| compound | space group | system | functional | remark | result | experiment |
|---|---|---|---|---|---|---|
| CuFePd2 | #139 | up-down-up-down spin configuration | r²SCAN+SOC | - | net spin moment 0.00 μB/atom | - |
| Br2Cl2CsLu | #160 | at p = 1.5 GPa | r2SCAN meta-GGA | doubtful | CBM effective mass 1.62 m_0 | - |
| RuIn2 | Fddd | - | PBEsol+DMFT | - | computed band gap 0.00 eV | - |
| BaZn2P2 | P-3m1 | - | PET-OMAD-S (machine-learned potential) | - | volume per atom 21.4 Å^3/atom | BaZn2P2 (I4/mmm): volume = 21.37 Å³/atom (diffraction) |
| cubic CsPbBr3 | Pm-3m | - | WC | - | hole conductivity effective mass (directional harmonic mean) 0.134 m_0 | CsPbBr3 (Pnma): hole mass = 0.24 m_e (single crystal, angle-resolved photoelectron spectroscopy) |
| C7H9NO6S | #2 | at p = 1 GPa | LMBJ | - | computed minimum direct band gap 3.756 eV | - |
| GePu | #62 | biaxially strained by +1.5% in the (100) plane | r2SCAN meta-GGA | - | net spin moment 2.94 μB/atom | - |
| C14H14N4O6 | #2 | at p = 3 GPa | TPSSh | - | computed minimum direct band gap 3.054 eV | - |
| Co4PdCu | P-6 | - | EAM (force field) | - | minimum optical phonon frequency ω_min at the Γ point (imaginary modes negative) 120.0 1/cm | - |
| AlTi5 | #65 | biaxially strained by -1.6% in the (001) plane | EAM (force field) | - | strain energy per atom 4.073 meV atom⁻¹; average in-plane stress (tensile positive) -2.445 GPa | - |
| CoNi3 | #187 | - | PBEsol+SOC | doubtful: the average over energy may be far from the value at the Fermi level itself, and can even change the other way | D(E) averaged from about 0.2 eV below to about 0.2 eV above E_F 1.446 states/eV per atom | - |
| Au6HfPd | #5 | - | MS1 | - | D(E) averaged from about 0.4 eV below to about 0.4 eV above E_F 0.399 states/eV per atom | - |
| Ga2O6Sr3 | #167 | - | MACE-MPA-0 (machine-learned potential) | - | bulk modulus B 66 GPa | - |
| Be3Cd2S5 | #119 | - | HSE06 hybrid DFT | - | CBM effective mass 0.27 m_0 | - |
| GaLuO3 | #10 | - | SCAN0 | - | computed band gap 4.32 eV | - |
| B12Zr | #225 | biaxially strained by +2.4% in the (111) plane | HSE06 hybrid DFT | - | D(E) averaged from about 0.4 eV below to about 0.4 eV above E_F 0.089 states/eV per atom; strain energy per atom 17.44 meV atom⁻¹; average in-plane stress (tensile positive) 14.48 GPa | - |
| Ir4La2NOSi4 | #123 | - | MS1 | - | computed band gap 0.00 eV | - |
| 3R-MoS2 | - | [11-20], [0001] shear strain component = +2.25% | r²SCAN+D3(BJ) | doubtful | CBM effective mass 0.67 m_0 | MoS2 (P63/mmc): electron mass = 0.85 m_e (approximate, electron-doped surface layer, density of order 1e13 cm-2, ARPES) |
| CrPd3 | #139 | biaxially strained by -2.4% in the (001) plane | DFT (PBEsol) | - | D(E) averaged from about 0.2 eV below to about 0.2 eV above E_F 1.248 states/eV per atom; spin polarization ratio near the Fermi energy 56.77 %; highest spin moment of any atom 2.581 μ_B; magnetocrystalline anisotropy K per atom (K > 0 for an easy axis) -0.041 meV atom⁻¹; uniaxial magnetocrystalline anisotropy constant K_u (positive for easy axis) -0.470 MJ/m³; orbital magnetic moment of the most magnetic element 0.029 μ_B | - |
| AgAuCo2In2 | #156 | - | r2SCAN meta-GGA | - | volume per atom 16.7 Å^3/atom | - |
| L10 FeNi | - | +1.2% [001] uniaxial strain | r2SCAN meta-GGA | - | D(E) averaged from about 0.2 eV below to about 0.2 eV above E_F 0.565 states/eV per atom; ⟨v_F⟩ 5.318 10⁵ m/s; spin polarization ratio near the Fermi energy -50.76 %; highest spin moment of any atom 2.841 μ_B | unstrained Fe0.5Ni0.5 (alloy, Fm-3m): ordered moment = 2.6 μB (for Fe, neutron diffraction and magnetometry) |
| AlAu2Y | #225 | - | PET-OMAD-S (machine-learned potential) | - | enthalpy of formation -0.72 eV/atom | - |
| Ga7N2P5 | #119 | ε = +2.25% along [001], all other strain components zero | DFT (PBEsol) | - | computed band gap 0.23 eV | - |
| Sc5Sb4S | I4/m | - | PET-OMat-S (machine-learned potential) | - | C44 24.66 GPa; Hill-averaged Poisson ratio 0.269; longitudinal sound speed in the polycrystalline material 4.793 km/s; transverse sound velocity v_t of the polycrystalline aggregate 2.695 km/s; elastic Debye temperature θ_D 309.6 K | - |